Computed values

Sn2GeO3 (P-6m2, No. 187) by DFT-PBEsol -> volume 14.4 Å3/atom
D019 Fe3Sn, -0.5% biaxial strain in the (0001) plane by DFT-PBE -> a 5.436 Å, c lattice constant 4.326 Å, density ρ 8.586 g/cm³, average nearest-neighbor distance 2.530 Å, minimum first-shell distance around Sn 2.722 Å, longest Sn bond length in the first coordination shell 2.760 Å; vs experiment: unstrained Fe3Sn (D0_19, P63/mmc): a = 5.46, c = 4.36 Å (phase stable 760-900 C)
MgTiO3 (C2/m, No. 12), +4.5% biaxial strain in the (001) plane by DFT-PBEsol -> volume 10.9 Å3/atom; vs experiment: unstrained MgTiO3 (R-3): volume 10.25 Å³/atom (diffraction)
WSSe, ultrathin sheet, -0.75% biaxial strain in its plane by MS2 (remark: doubtful) -> IP 5.88 eV
YInN2 (P4/nmm, No. 129) by DFT-PBE (remark: doubtful) -> static dielectric constant κ 65.8
In2GaP3 (I-4m2, No. 119), -3% biaxial strain in the (001) plane, other dimensions held by DFT-PBEsol -> total energy per atom referenced to zero strain 22.92 meV/atom, average of the two in-plane principal stresses (tension taken as positive) -5.465 GPa
Mg2OsH6 (Fm-3m, No. 225), +3% biaxial strain in the (111) plane, other dimensions held by DFT-PBEsol -> frequency of the lowest Γ-point optical mode (negative values denote imaginary frequencies) 120.8 1/cm, average electronic part of the relative permittivity 5.152, direction-averaged n(0) 2.270, double refraction (n_e − n_o) -0.009
C5Si11 (Pm, No. 6) by DFT (r2SCAN) -> formation energy 0.53 eV atom⁻¹
BaCu3Ga4 (P4/mmm), +1% biaxial strain in the (001) plane by DFT-PBE -> lattice strain Δd/d_0 of the (001) planes -0.913 %
ordered In0.5Ga0.5Se (P63mc, No. 186) by PET-OMAD-S+D3(BJ) (machine-learned potential) -> frequency of the lowest Γ-point optical mode (negative values denote imaginary frequencies) 19.00 1/cm
Y2SSe2 (P-6m2, No. 187) by PET-OMat-S (machine-learned potential) -> bulk modulus 56 GPa
FeMo (Pm-3m, No. 221) by MACE-MPA-0 (machine-learned potential) -> bulk modulus 195 GPa
LiAgSe (P4/nmm, No. 129), +2% biaxial strain in the (001) plane by DFT-PBEsol -> volume 17.6 Å3/atom
beta-SiC, +1.5% biaxial strain in the (111) plane by DFT-PBE -> calculated smallest direct gap 4.404 eV; vs experiment: unstrained SiC (3C, F-43m): smallest direct gap 6.0 eV (298 K)
ordered In0.25Ga0.75Sb (P3m1, No. 156) by DFT-PBE (remark: doubtful) -> Hill-averaged shear modulus G_H 22.84 GPa, modulus of elasticity (Hill average) 57.94 GPa, elastic tensor component C11 72.07 GPa, elastic tensor component C12 33.13 GPa, elastic tensor component C13 17.44 GPa, elastic tensor component C33 95.58 GPa
YBiCr2O6 (R3, No. 146), +3.6% biaxial strain in the (0001) plane, other dimensions held by BLYP -> net magnetic moment μ 0.60 Bohr magnetons per atom
Hf2ZrGeO8 (P-4m2, No. 115) by SevenNet-l3i5 (machine-learned potential) -> volume 11.2 Å3/atom
PbCd2V2O8 (R-3m, No. 166) by PBE+U -> a 5.804 Å, c lattice constant 18.46 Å
AuAg3 (Cmmm, No. 65) by WC -> density of states N(E) averaged over approximately E_F ± 0.2 eV 0.270 states/eV per atom
ordered W0.5Mo0.5SSe (P3m1, No. 156), -1.2% biaxial strain in the (0001) plane by GFN1-xTB (tight binding) -> total energy per atom referenced to zero strain 3.207 meV/atom, average of the two in-plane principal stresses (tension taken as positive) -2.397 GPa
ordered PbHf0.5Ti0.5O3 (Fm-3m, No. 225), +2% biaxial strain in the (001) plane, other dimensions held by DFT (r2SCAN) (remark: doubtful) -> total energy per atom referenced to zero strain 12.96 meV/atom
K2BiAsSnS6 (P3, No. 143) by PET-OMat-S (machine-learned potential) -> volume 27.8 Å3/atom
ordered Mg0.4Zn0.6O (Imm2, No. 44), +1.5% biaxial strain in the (010) plane by SevenNet-0 (machine-learned potential) -> total energy per atom referenced to zero strain 3.679 meV/atom, average of the two in-plane principal stresses (tension taken as positive) 3.175 GPa
K3BaSe2I (P4/mmm, No. 123) by DFT-PBEsol -> volume 41.7 Å3/atom
Cr3AlN (Pm-3m, No. 221), on the lattice of Cr3GaN by DFT (LDA) -> largest local magnetic moment (spin contribution) 0.000 Bohr magnetons, Voigt-Reuss-Hill Poisson ratio ν_VRH 0.304, aggregate compressional wave velocity V_P 8.499 km/s, aggregate shear-wave velocity V_S 4.506 km/s, θ_D from the mean sound velocity 684.2 K
Cs3FeF6 (Fm-3m, No. 225) by AM05 -> largest local magnetic moment (spin contribution) 4.147 Bohr magnetons
fluorite-type CoSi2 by GFN1-xTB (tight binding) -> bulk modulus 174 GPa; vs experiment: CoSi2 (Fm-3m): bulk modulus 158 GPa (298 K, 660 A film on Si(100), from fitted C11 and C12, Brillouin scattering)
lithium formate monohydrate (LiCH3O3) by PBEsol+D3 (remark: doubtful) -> hole conductivity effective mass (directional harmonic mean) 5.385 mₑ
TaWS4, ultrathin sheet, +3.6% biaxial strain in its plane by optB88-vdW -> workfunction 6.06 eV
cubic CdS (F-43m, No. 216), -0.5% biaxial strain in the (110) plane by DFT-PBEsol -> calculated smallest direct gap 1.003 eV; vs experiment: unstrained CdS (sphalerite, F-43m): band gap 2.42 eV (298 K)
PbZnO2 (R-3m, No. 166) by rev-vdW-DF2 -> formation energy -1.17 eV atom⁻¹
Sn4Ge2SeTe5 (P3m1, No. 156) by SevenNet-0 (machine-learned potential) (remark: without LO-TO splitting) -> top zone-centre optical mode 162 1/cm